Task: estimate the r2SCAN meta-GGA result for AuIn2 in P63/mmc.
Answer: formation energy -0.15 eV atom⁻¹
In experiments on AuIn2 (Fm-3m), the formation enthalpy is -18 kcal/mol (298.15 K).

Q: What does rVV10 give for 1T-tantalum disulfide in P-3m1, trigonal?
A: The formation energy is -1.14 eV atom⁻¹.
In experiments on TaS2 (P63/mmc), the formation enthalpy is -354 kJ/mol (powder, Kubaschewski's thermochemical tables).

Q: What does DFT (PBEsol) give for AlB₂CuNi in Cmmm, orthorhombic (2/2 superlattice)?
A: The formation energy is -0.01 eV atom⁻¹.

Task: estimate the DFT-LDA result for InSb₄Tl in P6/mmm, hexagonal (2/2 superlattice).
Answer: formation energy 0.09 eV atom⁻¹

Q: What does r2SCAN meta-GGA give for WPd2Cd in R-3m?
A: The formation energy is -0.02 eV atom⁻¹.

Task: estimate the TM result for HfLi2Au2Hg in Cm (remark: doubtful: it includes the strain energy of another functional's geometry).
Answer: formation energy -0.26 eV atom⁻¹

Q: What does OFR2 give for Hf₂Pt₃Rh₃Zr₄ in Pmmm, orthorhombic (1/1 superlattice) (remark: doubtful: it includes the strain energy of another functional's geometry)?
A: The formation energy is -1.00 eV atom⁻¹.

Task: estimate the DFT (PBEsol) result for LaMn2 in Fd-3m (remark: not the ground state).
Answer: formation energy 0.27 eV atom⁻¹

Task: estimate the DFT-LDA result for BiNSr₃ in P6₃/mmc, hexagonal (remark: doubtful: it includes the strain energy of another functional's geometry).
Answer: formation energy -1.04 eV atom⁻¹

Task: estimate the HSE06 hybrid DFT result for BCRu in Pmm2, orthorhombic (1/1 superlattice) (remark: doubtful: it includes the strain energy of another functional's geometry).
Answer: formation energy 0.38 eV atom⁻¹

Q: What does r2SCAN meta-GGA give for Co₂GeNb₂Si in P2₁/m, monoclinic (2/2 superlattice)?
A: The formation energy is -0.58 eV atom⁻¹.

Task: estimate the HSE06 hybrid DFT result for C₂N₂NbVZr₂ in P2/m, monoclinic (2/2 superlattice).
Answer: formation energy -1.04 eV atom⁻¹

Task: estimate the r2SCAN meta-GGA result for BaLaLuO₂ in P4/mmm, tetragonal (1/1 superlattice).
Answer: formation energy -2.46 eV atom⁻¹

Q: What does r²SCAN+D3(BJ) give for Bi₄SSeTe in R-3m, rhombohedral (2/2 superlattice)?
A: The formation energy is -0.29 eV atom⁻¹.

Task: estimate the r2SCAN meta-GGA result for Ba2Sr3Pt in Immm.
Answer: formation energy -0.36 eV atom⁻¹

Q: What does PET-OMat-S (machine-learned potential) give for Al₄Co₆FeNi in Pmmm, orthorhombic (2/2 superlattice)?
A: The formation energy is -0.37 eV atom⁻¹.